Calculated properties

SrNiNpS3 [Cmcm] was studied in r²SCAN, where its magnetization equals 0.27 T.

Within r2SCAN+rVV10, B3N3H12 [Pbcm] is found to have an energy separation between the two highest valence bands of 0.00 eV.

rutile CrO2 [P42/mnm] was studied in r2SCAN+U, where its principal EFG component Vzz at the Cr site equals -5.43 ×10²¹ V/m², its (Vxx − Vyy)/Vzz at the Cr site equals 0.07, its Cr quadrupolar coupling constant CQ (absolute value) equals 19.7 MHz, its highest ν_NQR(Cr) equals 9.85 MHz, its principal EFG component Vzz at the O site equals 2.16 ×10²¹ V/m² and its (Vxx − Vyy)/Vzz at the O site equals 0.26.

Measurements on Li3TaO4 (alloy, Fm-3m) find a band gap of 4.65 eV. Within HSE, Li3TaO4 [P2/c] is found to have a calculated band-gap energy of 6.2 eV.

Within r2SCAN+rVV10, RbTl3U2Se6 [C2/m] is found to have a principal EFG component Vzz at the Rb site of 5.68 ×10²¹ V/m², a (Vxx − Vyy)/Vzz at the Rb site of 0.87, a Rb quadrupolar coupling constant CQ (absolute value) of 18.3 MHz and a highest ν_NQR(Rb) of 10.3 MHz.

Within r²SCAN, Y4Pd12Al [Im-3m] is found to have a Drude plasma frequency of 3.28 eV, a Fermi-surface rms average of vF of 8.00 ×10⁵ m/s and a ρ0 × λ of 36.9 ×10⁻¹⁶ Ω m².

Within r²SCAN, SrMg6In4 [P-6m2] is found to have an In 5s electron count per atom (filled states) of 1.6, an EF-referenced center of mass of the occupied In 5s partial DOS of -5.73 eV, an In 5p electron count per atom (filled states) of 3.4 and an EF-referenced center of mass of the occupied In 5p partial DOS of -2.19 eV.

Y3Mg3PtCuGa [P-6] was studied in r²SCAN, where its resistivity × MFP, worst axis equals 25.3 ×10⁻¹⁶ Ω m².

Within r2SCAN+rVV10, Li(H2S)(SH) [C2/m] is found to have an energy separation between the two highest valence bands of 0.02 eV.

Within r²SCAN, SrAg2As2 [I4/mmm] is found to have a reflectance at a wavelength of 450 nm of 42 %, a reflectance at a wavelength of 550 nm of 40 %, a reflectance at a wavelength of 633 nm of 41 % and a reflectance at a wavelength of 650 nm of 41 %.

Within r²SCAN, Zr6CoAl2 [P-62m] is found to have a C11 of 191 GPa, a C12 of 74.2 GPa, a C13 of 69.4 GPa, a C33 of 183 GPa and a C44 of 56.7 GPa.

Within r²SCAN, LuInO3 [Pnma] is found to have a conduction-band density-of-states effective mass of 0.34 m0, a NC (300 K) of 5e+18 per cm³, a ΔE to next CB of 2.35 eV, a mh* of 1.6 m0, a density-of-states mass md* for holes of 1.6 m0 and an effective DOS Nv (T = 300 K) of 5.2e+19 per cm³.

Within r²SCAN, TaFe3 [Fm-3m] is found to have a wavelength of the reflectance dip of 400 nm and a reflectance at the local minimum of the reflection spectrum of 45 %.

C5H8O7P2S2 [C2/c] was studied in r2SCAN+rVV10, where its conduction-band density-of-states effective mass equals 13 m0, its NC (300 K) equals 1.1e+21 per cm³, its ΔE to next CB equals 0.03 eV, its mh* equals 3.2 m0, its density-of-states mass md* for holes equals 3.4 m0 and its effective DOS Nv (T = 300 K) equals 1.6e+20 per cm³.

Cu2Au3Zn4 [Immm] was studied in r²SCAN, where its average atomic basin volume of copper from Bader analysis equals 11.7 Å3, its average atomic basin volume of gold from Bader analysis equals 19.8 Å3 and its average atomic basin volume of zinc from Bader analysis equals 12.9 Å3.

SnSO4 [P-1] was studied in r2SCAN+rVV10, where its C11 equals 59.0 GPa, its C12 equals 16.6 GPa, its C13 equals 11.4 GPa, its C22 equals 48.0 GPa, its C23 equals 19.8 GPa and its C33 equals 75.5 GPa.